Calculated properties

When a neutral missing Ge atom (VGe) (site 1 of 4) in Ge₃C₂ in I4̄m2, no. 119 (50-atom cell) is calculated with DFT (r2SCAN), the density of states within about 0.4 eV of the Fermi level is 0.168 states/eV per atom.
We ran PET-OMAD-S (machine-learned potential) on CsLuTe2 in R-3m and found that its formation energy is -1.17 eV/atom.
When CrAlSe₃ in P2₁/m, no. 11 is calculated with hybrid DFT (HSE06) (remark: doubtful: it includes the strain energy of another functional's geometry), the formation energy is -0.90 eV/atom.
We ran DFT (PBEsol) on Rh substituting for Si in Zn2SiO4 in I-42d (1 in 6) and found that its net spin moment of the cell is 1 μB and its largest spin moment on one atom is 0.462 μB.
We ran rev-vdW-DF2 on WMoS₃Te in Cm, no. 8 and found that its volume is 19.9 Å³/atom.
When the (001) surface of TiPd8 in I4/mmm (3.9 Å film) is calculated with DFT (PBEsol) (remark: doubtful), the density of states within about 0.2 eV of the Fermi level is 1.105 states/eV per atom.
We ran hybrid DFT (HSE06) on a Sb-on-Si substitution (SbSi) in Mn₅Si₃ in P6₃/mcm, no. 193 (16.7% Sb) (remark: doubtful: the cells may be in different spin or electronic states, so their differences needn't come from the stated change) and found that its density of states within about 0.4 eV of the Fermi level is 0.356 states/eV per atom and its net spin moment of the cell is 38.27 μB.
We ran hybrid DFT (HSE06) on Ti4TaW13 in Cm (far pair) and found that its density of states within about 0.4 eV of the Fermi level is 0.622 states/eV per atom.
We ran DFT (PBEsol) on Ta₃Mo₃C₅N in P2, no. 3 and found that its longitudinal speed of sound in a polycrystal is 7.268 km/s, its transverse speed of sound in a polycrystal is 4.202 km/s and its elastic Debye temperature is 631.7 K.
We ran PET-OMat-S (machine-learned potential) on ZrCuGe in P4/nmm, no. 129 (remark: without LO-TO splitting) and found that its highest zone-center phonon frequency is 242 cm-1.
When Pd₄Au₃Sn in I4/mmm, no. 139 is calculated with HSE12s, the calculated band gap is 0.00 eV.
When Be substituting for Al (4-fold site) in Ca2Al2O5 in Ima2 (1 in 8) is calculated with BEEF-vdW (remark: doubtful), the net spin moment of the cell is 0.133 μB and the largest spin moment on one atom is 0.071 μB.
When a 2D sheet of MoTe₂ in P6̄m2, no. 187 (1 layer) is calculated with EV93, the mean electron effective mass is 0.54 m_e.
We ran DFT (r2SCAN) on an As-on-Se substitution (AsSe) (next to 1 Mg and 3 Zn) in Mg₃Cd₂ZnSe₆ in P3m1, no. 156 (1 in 24) and found that its lattice constant a is 4.232 Å, its lattice constant c is 20.58 Å, its mean distance from the doped site to its 4 nearest neighbours is 2.555 Å and its change in volume per atom is 0.162 %.
When a Ta-on-Ag substitution (TaAg) in chalcopyrite AgInSe₂ (1 in 8) is calculated with PET-OMat-S+D3(BJ) (machine-learned potential), the substitution energy is 2.07 eV.
When a S-on-N substitution (SN) (site 2 of 5) in Ga₂Al₄N₅As in Cm, no. 8 (1 in 10) is calculated with DFT (r2SCAN) (remark: doubtful), the substitution energy is 1.13 eV.
When a neutral missing Mg atom (VMg) (site 3 of 5) in Mg₁₅Mn in P6̄m2, no. 187 (48-atom cell, Mg-rich) is calculated with BLYP (remark: doubtful: it includes the strain energy of another functional's geometry), the formation energy is 0.42 eV.
We ran GW (G0W0@r2SCAN) on a Hg-on-Zn substitution (HgZn) in Cu₂ZnSiSTe₃ in Cm, no. 8 (1 in 4) and found that its calculated widest gap near the Fermi level is 0.661 eV and its calculated gap between filled and empty levels is 0.661 eV.
When a (001)-oriented slab of NiSi (about 8 Å thick, with Pt for the outermost Ni) is calculated with hybrid DFT (HSE06), the density of states within about 0.2 eV of the Fermi level is 0.237 states/eV per atom.
When Y₂V₂O₇ in C2/m, no. 12 is calculated with hybrid DFT (HSE06), the net magnetic moment is 0.18 μB/atom.
When a Bi-on-Te substitution (BiTe) in Cs₂Mn₃Te₄ in Ibam, no. 72 (1 in 16) is calculated with DFT (r2SCAN) (remark: not the ground state), the substitution energy is 1.99 eV.
We ran PET-OMAD-S (machine-learned potential) on a (110)-oriented Y₅RhAu₄ surface in P4/mmm, no. 123 (10.0 Å film) and found that its surface energy is 0.95 J/m2.
When a (110)-oriented NaAlSe₂ surface in I4̄2d, no. 122 (4.7 Å film) is calculated with G0W0+BSE, the binding energy of the lowest direct exciton is 1.584 eV and the energy of the lowest bright exciton is 4.344 eV.
We ran DFT-LDA on a (100)-oriented BaCuSeF surface in P4/nmm, no. 129 (6.2 Å film) and found that its ionization energy is 3.39 eV. Experimentally, BaCuSeF (P4/nmm) has an ionisation energy of 5.17 eV (film, XPS/UPS).